Computed values

AgIn5Hf2(BO3)8(0001) surface (space group R-3); r2SCAN; surface energy 0.47 J/m²
NiVTcO7 (space group R-3); r²SCAN+U+rVV10; density 4.36 g/cm³; energy above competing phases 13 meV/atom
Si2AsH4 (space group R-3); r2SCAN; computed least direct gap 3.58 eV
CrZrNb10Te16 (space group Pm); r2SCAN; bulk modulus 53 GPa
AlHf2TaN4 (space group P6_3mc); r2SCAN; formation energy -1.45 eV per atom
alumina(10-2) surface (space group P2_1/c); r2SCAN; surface energy 1.47 J/m²; vs measured: Al2O3 (phase not stated): mean surface energy = 0.905 J/m² (face)
beryllium diphosphide (space group I4_1/amd); r²SCAN+rVV10; bulk modulus 100 GPa
ScPt6Zn (space group P4/mmm); r2SCAN; density 17.44 g/cm³; energy above competing phases -11 meV/atom; cohesive energy 5.71 eV/atom; states at Fermi level 0.76 per eV per atom
TiTaFeCoAs2(010) surface (space group Pmn2_1), spin-paired calculation; r2SCAN; surface energy 2.15 J/m²
Cu2Al2Se3S (space group C2); HSE06; computed band gap 2.46 eV
O1-CoO2 (space group P-3m1); r2SCAN; volume 10.2 Å³ per atom; vs measured: CoO2 (Cm): volume = 10.12 Å³/atom (diffraction)
Ba2Ga2O5 (space group Imma); r2SCAN; formation energy -2.46 eV per atom
GdMnSc30Te16S32 (space group Pmm2); r²SCAN+rVV10; shear modulus 31 GPa; Young's modulus 79 GPa
Rb3Mg3H2Br7 (space group Cmcm); r²SCAN+rVV10; shear modulus 9 GPa; Young's modulus 23 GPa
Cs2Sb2TeS3 (space group P-1), Sn substitutional on Sb; r²SCAN+rVV10, against HSE06's band edges; defect's deepest level, from the nearer band edge 0.95 eV; defect's acceptor level, above the valence-band top 0.95 eV
ZrSe2S (space group P2_1/m); optB86b-vdW; computed band gap 0.37 eV
Cs2Ir9Al7Sb2 (space group P4/nmm); r²SCAN+rVV10 (remark: with spin-orbit coupling); energy above competing phases 34 meV/atom
KAgHgGeS4 (space group I-4); DD-RSH-CAM with spin-orbit coupling; computed band gap 1.82 eV
Ba2ScGaSnO3 (space group P4/nmm); r2SCAN; computed band gap 0.00 eV
magnesium cobalt sulfide (space group Fd-3m); r2SCAN; formation energy -0.78 eV per atom
Hf4Ti2TlPbB10 (space group P3m1); r2SCAN; density 10.42 g/cm³; energy above competing phases 55 meV/atom; cohesive energy 6.52 eV/atom; states at Fermi level 0.18 per eV per atom
V4AlC3 MAX phase (space group P6_3/mmc); r2SCAN; density 5.33 g/cm³; energy above competing phases 13 meV/atom; cohesive energy 6.24 eV/atom; states at Fermi level 0.39 per eV per atom; vs measured: density = 5.16 g/cm³ (theoretical density from lattice parameters)
Zr2TeO6 (space group P21/c); r2SCAN; formation energy -2.80 eV per atom
ordered Ga0.5Al0.5Sb(122) surface (space group Pmn2_1); r²SCAN+rVV10; surface energy 0.73 J/m²